kyanite (Al₂SiO₅), uniaxially strained by -1.5% along [010] by HSE06 -> computed minimum vertical band gap 7.928 eV, strain energy Es 2.278 meV/atom, uniaxial stress σ (positive in tension) -5.137 GPa; vs experimental value: unstrained Al2SiO5 (kyanite, P-1): band gap = 9.4 eV (300 K, normal-incidence specular reflectance)
AlAgClBr₃ in P1, No. 1 by r2SCAN -> computed minimum vertical band gap 3.943 eV
ordered In₀.₅Ga₀.₅S₀.₇₅Te₀.₂₅ in Pm, No. 6 by MN15-L -> computed minimum vertical band gap 1.536 eV
β-KrF₂, external pressure of 1 GPa by DD-r²SCANH -> computed minimum vertical band gap 8.150 eV
SnSi4 in I-4m2 by HSE06 -> computed minimum vertical band gap 0.786 eV
HfZn₄GeO₈ in C2/m, No. 12 by LDA -> computed minimum vertical band gap 1.812 eV
Mg2Cd3Te5 in I-4m2 by HSE06 -> computed minimum vertical band gap 2.126 eV, arithmetic mean of the Voigt and Reuss shear moduli 14.21 GPa, E_VRH 37.97 GPa, C11 61.52 GPa, C12 21.90 GPa, C13 32.53 GPa; vs experimental value: Cd0.6Mg0.4Te (alloy, F-43m): band gap = 2.35 eV (film, 5 K)
PbSrBa₂Te₄ in P2/m, No. 10 by r2SCAN -> computed minimum vertical band gap 2.291 eV
SO₂ in Aea2, No. 41, uniaxially strained by +2% along [010] by GLLB-SC -> computed minimum vertical band gap 5.360 eV
Sc₅GaInSb₇ in R3m, No. 160, at the lattice parameters of InGaAl₅Sb₇ by r2SCAN -> computed minimum vertical band gap 0.778 eV
C₂H₈AtN in C2/m, No. 12 by ωB97X -> computed minimum vertical band gap 9.139 eV
GaTlF₆ in R-3, No. 148 by evGW@r²SCAN -> computed minimum vertical band gap 7.438 eV
AgHg2GaTe4 in I-42m, -1.5% biaxial strain in the (001) plane by revPBE0 -> computed minimum vertical band gap 1.159 eV
tetragonal VLaO₄ by r2SCAN -> computed minimum vertical band gap 3.436 eV
ordered Cs₀.₅Rb₀.₅H in P4/mmm, No. 123, -2.4% biaxial strain parallel to (110) by LDA -> computed minimum vertical band gap 2.510 eV
Cu₂MgSiSe₄ in Pmn2₁, No. 31 by HSE06 -> computed minimum vertical band gap 2.154 eV
CsKInBi in R3m, at 0.5 GPa by HSE12s -> computed minimum vertical band gap 0.954 eV
Zn₃Be₂S₅ in R3m, No. 160, uniaxially strained by +1.2% along [0001] by HSE06 -> computed minimum vertical band gap 3.851 eV
C₇H₃F₂N in P2₁/m, No. 11, external pressure of 1.5 GPa by r²SCAN+D3(BJ) -> computed minimum vertical band gap 3.476 eV
Ne in Fm-3m, No. 225 by HSEsol (remark: doubtful: the result may owe much to the strain of another method's geometry) -> computed minimum vertical band gap 14.78 eV, hole conductivity effective mass (directional harmonic mean) 5.561 mₑ; vs experimental value: Ne (Fm-3m): band gap = 21.58 eV (at an unstated temperature, by optical transmission, on a film)
MnBSn in P2₁/m, No. 11 by HISS (remark: doubtful) -> computed minimum vertical band gap 0.988 eV
MgS2O7 in P-1 by DD-r²SCANH -> computed minimum vertical band gap 10.78 eV
IrAsTe in Pmn2₁, No. 31 by PBE0-1/3 -> computed minimum vertical band gap 3.232 eV
C₄H₁₂Si in Pnma, No. 62, external pressure of 6 GPa by PBEsol+D3(BJ) -> computed minimum vertical band gap 6.523 eV
GaNaS₂ in I-42d, No. 122 by SCAN0 -> computed minimum vertical band gap 4.783 eV
Pb₇STe₆ in C2/m, No. 12, -0.5% biaxial strain parallel to (001) by HSE06 -> computed minimum vertical band gap 1.047 eV
TiMg₈Si₃S₁₆ in Pm, No. 6 by WC -> computed minimum vertical band gap 2.207 eV
C₅H₁₂Cl₂N₂Pd in P2₁2₁2₁, No. 19 by r2SCAN -> computed minimum vertical band gap 2.469 eV
chalcopyrite GaAgSe₂, shear strain of +1.12% between the [001] and [110] directions by r²SCAN50 -> computed minimum vertical band gap 3.884 eV, median energy of optical excitations 8.483 eV; vs experimental value: unstrained GaAgSe2 (I-42d): band gap = 1.83 eV (direct)
BaSiO₃ in R-3m, No. 166 by TPSS -> computed minimum vertical band gap 4.070 eV
HfAl2F8 in C2/m, -2% biaxial strain in the (010) plane by GLLB-SC -> computed minimum vertical band gap 4.995 eV
PbTaNO2 in Imma, on the lattice of BaTaNO2 by BLYP -> computed minimum vertical band gap 0.944 eV